Simulation summary

[PET-MAD-S 1.6 (machine-learned potential)] CuAu-ordered copper indium ditelluride [P-4m2, tetragonal]: volume per atom = 30.3 A^3/atom [experiment: CuInTe2 (I-42d): volume = 29.33 Å³/atom (diffraction)]
[PBEsol] tetragonal PbGe7 [I-42m, tetragonal]: volume per atom = 24.8 A^3/atom